In the lab, unstrained TaPt3 (Pmmn) shows a volume of 15.39 Å³/atom (diffraction). We ran r2SCAN on cubic TaPt₃ (Pm-3m, #221) ((110) plane strained biaxially by +2%) and found that its average volume per atom is 16 Å3/atom. When monoclinic CuNCO (Cm, #8) (uniaxially strained by +1.2% along [010]) is calculated with TASK (remark: doubtful), the electron effective mass m* is 2.01 mₑ. We ran PET-MAD-S 1.6 (machine-learned potential) on ZrAgSn (P-62m) and found that its elastic stiffness constant C44 is 41.76 GPa, its Hill-averaged Poisson ratio is 0.342, its polycrystalline longitudinal sound velocity is 4.106 km/s, its transverse wave speed c_T in a polycrystalline solid is 2.011 km/s and its θ_D^el is 245.7 K. We ran r²SCAN-L on Cd5Sn3 (P4/mmm) (remark: doubtful: it includes the strain energy of another functional's geometry) and found that its E_form is 0.1 eV per atom.